DFT results

compound	symmetry	method	cell volume per atom [Å³ per atom]	expt.
GaInNAs	R3m	r²SCAN+rVV10	18	-
CsCl-type CsI	Pm3̄m	DFT (PBE)	51	volume = 47.62 Å³/atom (diffraction)
CdZn₆Se₃Te₄	R3m	PET-OMat-S (machine-learned potential)	28	-
SnSi₂	Cm	GFN1-xTB (tight binding)	25	-